formula & symmetry & theory & remark & result & experiment \\
\hline
SrAsF$_{10}$B & Pnma, orthorhombic & DFT-r2SCAN & - & gap slope with pressure 20.2 meV/GPa; theoretical gap slope with log volume -0.82 eV; theoretical least direct gap slope with log volume -0.82 eV; hydrostatic bulk modulus 40.8 GPa & - \\
ordered Mg$_{0.5}$Hg$_{0.5}$S & Pmc2$_{1}$, orthorhombic & DFT-r2SCAN & - & gap slope with pressure 46.4 meV/GPa; theoretical gap slope with log volume -2.71 eV; theoretical least direct gap slope with log volume -2.71 eV; hydrostatic bulk modulus 58.5 GPa & - \\
monoclinic double perovskite NbSmSr$_{2}$O$_{6}$ & - & DFT-r2SCAN & 4f levels left out & gap slope with pressure 13.5 meV/GPa; theoretical gap slope with log volume -1.92 eV; theoretical least direct gap slope with log volume -2.74 eV; hydrostatic bulk modulus 143 GPa & - \\
V$_{2}$O$_{3}$F$_{3}$ & P1, triclinic & r²SCAN+U & - & gap slope with pressure 6.4 meV/GPa; theoretical gap slope with log volume -0.17 eV; theoretical least direct gap slope with log volume -0.17 eV; log moment slope with log volume 0.17; hydrostatic bulk modulus 26.0 GPa & - \\
strontium germanate & P2$_{1}$2$_{1}$2$_{1}$, orthorhombic & DFT-r2SCAN & - & gap slope with pressure 37.1 meV/GPa; theoretical gap slope with log volume -2.17 eV; theoretical least direct gap slope with log volume -1.71 eV; hydrostatic bulk modulus 58.5 GPa & SrGeO3 (Pm-3m): bulk modulus 194 GPa (powder X-ray diffraction in a diamond anvil cell) \\
BaCuF5 & C2/m & DFT-r2SCAN & - & gap slope with pressure 12.2 meV/GPa; theoretical gap slope with log volume -0.67 eV; theoretical least direct gap slope with log volume -0.76 eV; log moment slope with log volume 0.04; hydrostatic bulk modulus 54.9 GPa & - \\
FeCoSb$_{4}$O$_{12}$ & Cmmm, orthorhombic & r²SCAN+U & - & gap slope with pressure 28.0 meV/GPa; theoretical gap slope with log volume -5.43 eV; log moment slope with log volume 0.05; hydrostatic bulk modulus 194 GPa & - \\
VMnF$_{4}$ & P2$_{1}$/c, monoclinic & r²SCAN+U & - & gap slope with pressure 4.4 meV/GPa; theoretical gap slope with log volume -0.43 eV; theoretical least direct gap slope with log volume -0.58 eV; log moment slope with log volume 0.07; hydrostatic bulk modulus 98.0 GPa & - \\
Sr$_{4}$OBr$_{6}$ & P6$_{3}$mc, hexagonal & r²SCAN+rVV10 & - & gap slope with pressure 114 meV/GPa; theoretical gap slope with log volume -4.07 eV; theoretical least direct gap slope with log volume -4.02 eV; hydrostatic bulk modulus 35.8 GPa & - \\
CsSbCl$_{4}$ & C2/m, monoclinic & r²SCAN+rVV10 & - & gap slope with pressure -67.5 meV/GPa; theoretical gap slope with log volume 1.11 eV; theoretical least direct gap slope with log volume 0.15 eV; hydrostatic bulk modulus 16.4 GPa & - \\
V$_{3}$Ba$_{2}$F$_{12}$ & P-1, triclinic & r²SCAN+U & - & gap slope with pressure 3.4 meV/GPa; theoretical gap slope with log volume -0.19 eV; theoretical least direct gap slope with log volume -0.18 eV; log moment slope with log volume 0.02; hydrostatic bulk modulus 54.0 GPa & - \\
C$_{10}$H$_{10}$N$_{6}$ & P-1, triclinic & r²SCAN+rVV10 & - & gap slope with pressure -94.8 meV/GPa; theoretical gap slope with log volume 0.97 eV; theoretical least direct gap slope with log volume 1.02 eV; hydrostatic bulk modulus 10.3 GPa & - \\
TaCu$_{3}$Te$_{2}$S$_{2}$ & Cmm2, orthorhombic & DFT-r2SCAN & - & gap slope with pressure -33.2 meV/GPa; theoretical gap slope with log volume 1.29 eV; theoretical least direct gap slope with log volume 1.76 eV; hydrostatic bulk modulus 38.7 GPa & - \\
AlMnF$_{5}$ & Cmcm, orthorhombic & r²SCAN+U & - & gap slope with pressure -11.8 meV/GPa; theoretical gap slope with log volume 1.13 eV; theoretical least direct gap slope with log volume 1.13 eV; log moment slope with log volume 0.03; hydrostatic bulk modulus 95.6 GPa & - \\
iron trigallide & P4$_{2}$/mnm, tetragonal & DFT-r2SCAN & - & gap slope with pressure -14.0 meV/GPa; theoretical gap slope with log volume 1.64 eV; theoretical least direct gap slope with log volume 0.58 eV; hydrostatic bulk modulus 117 GPa & - \\
Dy3NiGaS7 & P63 & DFT-r2SCAN & 4f levels left out; 4f moments left out & gap slope with pressure -25.8 meV/GPa; theoretical gap slope with log volume 1.78 eV; theoretical least direct gap slope with log volume 1.36 eV; log moment slope with log volume 0.11; hydrostatic bulk modulus 68.9 GPa & - \\